Q: What does r²SCAN give for Ca3Ir4Al4 (space group I-43m, No. 217)?
A: The minimum over directions of the r2SCAN phonon-limited resistivity ρ at 300 K is 56.38 micro-ohm cm, the r2SCAN electrical resistivity anisotropy ratio (max/min) is 1, the phonon-limited resistivity at 77 K from the Ziman formula (r2SCAN) is 9.05 micro-ohm cm, the temperature coefficient of resistivity (TCR) due to electron-phonon scattering at 300 K, calculated with r2SCAN is 0.37 % per K, the Drude scattering time τ at 300 K is 18.9 fs and the intraband plasma energy at the r2SCAN level is 2.14 eV.

Q: What does r²SCAN+rVV10 give for 2H-tungsten disulfide (space group P63/mmc, No. 194) (remark: without LO-TO splitting)?
A: The highest-frequency Γ mode without LO–TO splitting is 442 cm⁻¹.
In experiments on WS2 (P63/mmc), the highest zone-centre phonon is 438.3 cm⁻¹ (powder, 300 K, infrared reflectance).

Q: What does r²SCAN give for FrTaB2O6 (space group Pmn21, No. 31)?
A: The static k value is 13.6.

Task: estimate the r²SCAN result for Ni2MnGa (space group I4/mmm, No. 139).
Answer: minimum plasma frequency over all directions 6.07 eV, largest principal plasma frequency 7.90 eV, square root of the Fermi-surface average of v_F² 7.69 10⁵ m/s, ρλ product 8.9 10⁻¹⁶ Ω m², ρ_0λ along the optimal transport axis 5.7 10⁻¹⁶ Ω m² and resistivity–mean free path product along the least favorable axis 12.5 10⁻¹⁶ Ω m²